Computed values

1. YCo3Zn2 (space group P6/mmm), wavelength: 633, thickness: 10: r²SCAN, for the best-conducting or the mean polarisation (remark: above a zero of ε1 at 3.73 eV that is too damped to count) lowest plasmon energy for the most conductive or the average polarisation 13.82 eV
2. CsGeBr2Cl (space group Pmn21, #31): r²SCAN+rVV10 heat of formation -1.4 eV/atom
3. NaBa2ReO6 (space group Fm-3m): DFT-HSE06 computed band gap 3.3 eV
4. HgThF6 (space group P21/m): DFT-PBEsol heat of formation -3.1 eV/atom
5. intermetallic Ba12Mg3Ir2 (space group Immm, #71): DFT-r2SCAN max. atomic moment 0.08 μ_B, magnetisation μ0M 0.05 T, Fermi-level spin polarization magnitude 20 %, E(lowest non-FM order) − E(FM) 10 meV per magnetic atom
6. cesium silver iron fluoride CsAgFeF6 (space group P4/nmm, #129): r²SCAN+U cell volume per atom 17 Å^3/atom; vs measured: CsAgFeF6 (Pnma): volume = 16.27 Å³/atom (diffraction)
7. intermetallic Ca3Ni5Ga (space group Imma, #74): DFT-r2SCAN cell volume per atom 16 Å^3/atom
8. rubidium barium aluminum fluoride RbBaAlF6 (space group P3m1, #156): DFT-r2SCAN electronic dielectric permittivity εel (r2SCAN meta-GGA) 2.28
9. Rb4CoO2I2 (space group Immm, #71): r²SCAN+rVV10 mass density 3.66 g/cc, energy relative to the most stable decomposition products 123 meV atom⁻¹, E_coh per atom 3.28 eV/atom
10. erbium nickel oxide ErNiO3 (space group P21/c, #14): r²SCAN+U cell volume per atom 10 Å^3/atom; vs measured: volume = 10.52 Å³/atom (diffraction)
11. hafnium iron silicide HfFe2Si2 (space group I4/mmm, #139), no spin: DFT-r2SCAN cell volume per atom 13 Å^3/atom
12. LiSbSe2 (space group Cm, #8): DFT-r2SCAN heat of formation -0.7 eV/atom